According to PBEsol, cesium lithium chloride (CsLiCl₂) in P4/nmm has a static dielectric constant of 7.5.
According to PBEsol, the (0001) facet of intermetallic Fe₃Co₂ in R3̄m (12.3 Å thick film) (remark: doubtful: it includes the strain energy of another functional's geometry) has a surface energy of 2.91 J/m2.
According to AM05, Cd₃ZnTe₂Se₂ in Amm2 has a mean electron effective mass of 0.07 m_e.
According to PBE, TaNbCN in P3m1 has a density of states within about 0.4 eV of the Fermi level of 0.379 states/eV per atom.
At the PBEsol level, the (101̄0) facet of CdI2-type nickel ditelluride (10.0 Å thick film) shows a density of states within about 0.2 eV of the Fermi level of 0.545 states/eV per atom.
At the PET-OMat-S+D3(BJ) (machine-learned potential) level, a neutral Ga vacancy defect (v_Ga) (site 2 of 7) in indium gallium selenide (InGa₇Se₈) in P1 (pure-element reservoirs, 32-atom supercell) shows a formation energy of 1.76 eV.
According to MEAM (force field), intermetallic MnFe₂Ni₃ in P2/m has a lowest optical phonon at the zone centre (negative if imaginary) of 59.92 cm⁻¹.
According to PBE+D3(BJ), In₄Te₂SeS in Pm has a formation energy of -0.38 eV/atom.
At the r2SCAN level, rhombohedral molybdenum(IV) sulfide shows a computed band gap of 0.88 eV.
At the PBEsol level, a vanadium dopant on a Mo site in hafnium molybdenum nitride (HfMoN₂) in P6̄m2 (25% V-doped) shows a lattice constant a of 2.960 Å, a lattice constant c of 5.473 Å, a mean distance from the doped site to its 6 nearest neighbours of 2.121 Å and a change in volume per atom of -1.554 %.
At the r2SCAN level, a (001) film of SiO2 (about 9 Å thick, with Se for the outermost O) shows an electron affinity of 4.00 eV.
At the r2SCAN level, Te substituting for Sb (next to 3 Al and 1 In) in In4AlP3Sb2 in Cm (1 in 6) shows a substitution energy of 0.31 eV.
At the PBE level, FeB-type hafnium monosilicide shows a lattice constant a of 6.913 Å, a lattice constant b of 3.798 Å and a lattice constant c of 5.254 Å. In experiments on it, a = 6.889, b = 3.772, c = 5.223 Å (diffraction, on the paper's own axes).
According to PBEsol+D3(BJ), Cl substituting for S (site 2 of 2) in SnSSe in P3m1 (1 in 8) (remark: doubtful: it includes the strain energy of another functional's geometry) has a substitution energy of -0.32 eV.
At the PBEsol level, the (1 1 1) facet of caesium hexachlorogermanate (Cs₂GeCl₆) in Fm3̄m (11.8 Å thick film) shows a surface energy of 0.07 J/m2.
At the PBEsol level, the (1 0 0) facet of Ti₈CN₃ in Cmmm (7.0 Å thick film) shows a work function of 3.53 eV.
According to PBE+D3, antimony(III) sulfide (Sb₂S₃) in R3̄m (remark: doubtful: the gap is so narrow that the bands may be inverted) has a hole mass (harmonic mean over directions) of 0.257 m_e.
At the PBE+D4 level, the (1 1 0) facet of 3C-gallium(III) phosphide (7.7 Å thick film) (remark: doubtful: it includes the strain energy of another functional's geometry) shows a surface energy of 1.06 J/m2. In the lab, it shows a surface energy of 1.9 J/m² (zinc-blende, (110) face).
According to PET-MAD-S 1.6+D3(BJ) (machine-learned potential), the (111) surface of cubic SrF2 in Fm-3m (6.8 Å film) has a surface energy of 0.54 J/m2. When it is measured, the surface energy is 0.43 J/m² (single crystal, (111) face, cleavage).
According to PBE+U, cobalt ferrite (CoFe₂O₄) in Fd3̄m has a largest spin moment on one atom of 4.158 μB.
According to PET-OMAD-S (machine-learned potential), tantalum niobium silicide (Ta₂NbSi₆) in C222 has a lowest optical phonon at the zone centre (negative if imaginary) of 121.7 cm⁻¹.
At the PBEsol level, a Sn dopant on an As site (Sn_As) in calcium magnesium arsenide (CaMg₂As₂) in P3̄m1 (substitution level 1/12) shows a computed widest gap near the Fermi level of 0.871 eV and a computed gap between filled and empty levels of 0.000 eV.
At the PBEsol level, the (101̄0) facet of hcp cobalt metal in P6₃/mmc (6.4 Å thick film) shows a mean distance to the nearest neighbour of 2.400 Å, a distance between the film's outermost nuclei of 4.801 Å and a shortest distance between two atoms of 2.394 Å.
At the LDA level, a Ti dopant on a W site (Ti_W) (site 2 of 2) in tungsten molybdenum nitride (WMoN₂) in P3m1 (substitution level 1/8) shows a density of states within about 0.4 eV of the Fermi level of 0.422 states/eV per atom.
According to PBEsol, In substituting for Si in MgZnSiO4 in Imma (1 in 8) (remark: doubtful) has a net spin moment of the cell of 0.156 μB and a largest spin moment on one atom of 0.007 μB.
According to LDA, a Ti dopant on a Hf site (Ti_Hf) in hafnium platinum silicide (HfPtSi) in Pnma (substitution level 1/8) (remark: doubtful: it includes the strain energy of another functional's geometry) has a substitution energy of 0.36 eV.
According to PBEsol, tantalum niobium carbide (TaNbC₂) in P6̄m2 has a density of states within about 0.4 eV of the Fermi level of 0.741 states/eV per atom.
According to PBE, rhombohedral cadmium metastannate (remark: doubtful) has a hole mass (harmonic mean over directions) of 2.631 m_e.
According to r2SCAN, the (010) surface of orthorhombic Ag2SO4 in Fddd (5.7 Å film) has an ionization energy of 6.59 eV.
According to PBE+D3(BJ), a P dopant on a S site (P_S) (next to 3 Cd and 1 Hg) in Cd₂HgS₂Te in P3m1 (substitution level 1/8) (remark: doubtful: the moment doesn't fit the electron count, so bands are partly filled on this k-mesh) has a net spin moment of the cell of 0.554 μB and a largest spin moment on one atom of 0.136 μB.
At the vdW-DF2 level, a 2D form of SnPtS₂Se₂ in C2/m (2-layer-thick film) shows an ionization energy of 6.14 eV.
According to PBEsol, the (112̄0) facet of SnSiGe₂ in R3m (8.2 Å thick hydrogen-passivated film) has an ionization energy of 4.52 eV.